DFT results

| Crystal | Space group | System | Functional | Remark | Result | experimental value |
|---|---|---|---|---|---|---|
| trigonal CHfN₂Nb₂ | P3m1 | - | r2SCAN | - | E_form -1.20 eV/atom | - |
| TaRuSe4 | P21/c | - | MACE-MPA-0 (machine-learned potential) | without LO-TO splitting | maximum zone-center phonon frequency (no LO-TO splitting) 213 cm-1 | - |
| rock-salt SeSr | - | - | rev-vdW-DF2 | - | orientationally averaged effective hole mass (harmonic average) 0.401 m0 | - |
| monoclinic Fe-Co-Mn compound FeCo₂Mn | C2/m | - | r2SCAN | - | electronic DOS in a window of about ±0.2 eV centered on the Fermi energy 0.452 states/eV per atom; average v_F 4.931 10⁵ m/s; spin polarisation near the Fermi level -35.09 %; maximum atom-resolved spin moment 3.281 μB | - |
| cubic In₄P₃Sb | P4̄3m | - | PET-OMAD-S (machine-learned potential) | - | volume 27.5 A^3/atom | - |
| trigonal Cu-Al compound Cu₂Al₃ | P3̄m1 | - | PBEsol | - | E_form -0.17 eV/atom | - |
| orthorhombic Na₄PdCrO₅ (sodium palladium chromium oxide) | Cmcm | - | PBE+U | - | E_form -1.71 eV/atom | - |
| MgGeO3 | R-3 | on the lattice of MgSiO3 | HSE03 | - | calculated minimum vertical band gap 7.125 eV | unstrained MgGeO3 (Pbca): optical gap = 5.68 eV (polycrystal, 295 K, diffuse reflectance) |
| MgCd2ZnTe4 | Cm | +4.5% shear strain between [100] and [010] | LDA | - | effective mass of electrons 0.09 m0 | - |
| monoclinic SrVFeO₄ (strontium vanadium iron oxide) | Cm | - | PBE+U | - | E_form -2.38 eV/atom | - |
| monoclinic ScAlGa₂N₄ (scandium aluminum gallium nitride) | Pm | - | r²SCAN+D3(BJ) | doubtful | orientationally averaged effective hole mass (harmonic average) 0.620 m0 | - |
| trigonal BiCaMg₂P | P3m1 | - | MACE-MPA-0+D3(BJ) (machine-learned potential) | - | lowest optical phonon frequency at Γ (imaginary shown as negative) 103.0 cm-1 | - |